{"compound": "AuScHg", "space_group": "Cmcm", "method": "HSE", "computed band gap [eV]": 0.00}
{"compound": "AgSbTe2", "space_group": "Amm2", "lab value": "AgSbTe2 (alloy, Fm-3m): band gap 0.3 eV (optical reflectance)", "method": "GGA-PBEsol", "computed band gap [eV]": 0.00}
{"compound": "ordered Cs0.5K0.5O", "space_group": "C2/c", "method": "sX-LDA", "computed band gap [eV]": 3.23}
{"compound": "Y2S3", "space_group": "Fddd", "lab value": "Y2S3 (monoclinic, P21/m): band gap 2.58 eV", "method": "HSE12", "computed band gap [eV]": 3.04}
{"compound": "Hf3Ge2", "space_group": "P4/mbm", "system": "+6.75% shear strain between [001] and [110]", "lab value": "unstrained Hf3Ge2 (P4/mbm): band gap 0 eV (metallic, no gap)", "method": "MS1", "computed band gap [eV]": 0.00}
{"compound": "V2Ta3Si4", "space_group": "P21/c", "method": "HSE12+SOC", "computed band gap [eV]": 0.00}
{"compound": "BiCdSeS", "space_group": "R3m", "method": "HSE", "computed band gap [eV]": 0.00}
{"compound": "beta-BiAgSe2", "system": "at 3 GPa", "lab value": "BiAgSe2 (P-3m1) at ambient pressure: band gap 0.6 eV (at an unstated temperature)", "method": "GGA-PBEsol", "computed band gap [eV]": 0.00}
{"compound": "ZnPbSe2", "space_group": "P4/mmm", "system": "on the lattice of PbCdSe2", "method": "HSE", "computed band gap [eV]": 0.00}
{"compound": "InTi4As3", "space_group": "P63/mmc", "system": "+3% biaxial strain in the (11-20) plane", "method": "HSE", "computed band gap [eV]": 0.00}
{"compound": "wolframite-type VInO4", "space_group": "P2/c", "method": "HSE", "computed band gap [eV]": 3.03}
{"compound": "Se", "space_group": "Pm-3m", "lab value": "Se (trigonal): band gap 1.85 eV (at low temperature)", "method": "HSE03", "computed band gap [eV]": 0.00}
{"compound": "SnY4SbS2", "space_group": "P2/m", "system": "-2.4% biaxial strain in the (010) plane", "method": "r2SCAN+SOC", "computed band gap [eV]": 0.00}
{"compound": "Al2Ba4Ge2AsP", "space_group": "Pm", "method": "HSE", "computed band gap [eV]": 0.58}
{"compound": "AlGaAu2Sr", "space_group": "I-4m2", "method": "GGA-PBEsol", "computed band gap [eV]": 0.00}
{"compound": "Al5Co2Ta", "space_group": "I4/mmm", "method": "HSE", "computed band gap [eV]": 0.00}